DFT results

Formula  Symmetry  Case  lab value  Theory  Remark  Result
PbSrTi$_2$O$_6$  P4mm, #99  +3% axial strain in the [110] direction  Pb0.5Sr0.5TiO3 (alloy): optical gap = 3.55 eV (film)  rVV10  -  computed E$_g$ 1.73 eV
RhCu  P-6m2, #187  -  -  MACE-MPA-0 (machine-learned potential)  -  Voigt–Reuss–Hill shear modulus 73.44 GPa; VRH-averaged elastic modulus E 194.9 GPa; elastic constant C$_{11}$ 317.3 GPa; elastic constant C$_{12}$ 166.8 GPa; elastic constant C$_{13}$ 106.6 GPa; elastic constant C$_{33}$ 300.5 GPa
VGeSi  Fdd2, #43  -  -  SevenNet-l3i5 (machine-learned potential)  -  cell volume per atom 13.8 Å^3/atom
GaP  -  under biaxial strain of +2% in the (110) plane  unstrained GaP (zincblende, F-43m): smallest direct gap = 2.8 eV (Γ15v to Γ1c)  GLLB-SC  -  computed minimum direct band gap 2.458 eV
W3MoO12  P4  -  -  DFT (PBEsol)  doubtful  harmonic average of the effective mass of holes over crystal directions 1.792 m_e
BaPbSn$_2$O$_6$  P4/mmm, #123  -  -  DFT (r2SCAN)  -  density ρ 8.118 g cm⁻³; average nearest-neighbor distance 2.219 Å; a 4.109 Å; unit cell dimension c 8.211 Å; average Sn-site bond length (6 nearest neighbors) 2.054 Å
Ge  -  -  bulk modulus = 75 GPa (4-coordinated)  DFT (PBE)  -  incompressibility 61 GPa
PdFe2  C2/m  -  -  PET-OMat-S (machine-learned potential)  not the ground state; doubtful: it relaxed to a cell whose proportions differ from the given one's by over 8%  cell volume per atom 13.2 Å^3/atom
ZnSiS$_3$  R3c, #161  -  -  PBE+D3  -  harmonic average of the effective mass of holes over crystal directions 0.648 m_e
β-NaGaO$_2$  -  -  -  DFT (PBEsol)  -  incompressibility 78 GPa
YSc$_2$N$_3$  P-3m1, #164  -  -  DFT (LDA)  -  lowest optical phonon frequency at Γ (imaginary shown as negative) 157.5 cm-1
CuIn  P4/mmm, #123  input structure: Cmmm, No. 65  -  DFT (r2SCAN)  doubtful  avg. Fermi velocity v$_F$ 11.46 10⁵ m/s
SnCdS$_2$  P4/mmm, #123  +3% axial strain in the [100] direction  -  DFT (PBEsol)  -  lowest optical phonon frequency at Γ (imaginary shown as negative) 48.67 cm-1
Sr$_2$N  R-3m, #166  -  -  DFT (PBEsol)  -  cell volume per atom 28.6 Å^3/atom
rock-salt LaSb  -  external pressure of 1 GPa  LaSb (Fm-3m) at ambient pressure: volume = 34.17 Å³/atom (diffraction)  DFT (PBE)  -  cell volume per atom 34.5 Å^3/atom
CdSiS3  -  sheet  -  hybrid DFT (HSE06)  doubtful: this k-mesh is coarse for a metal  workfunction 4.83 eV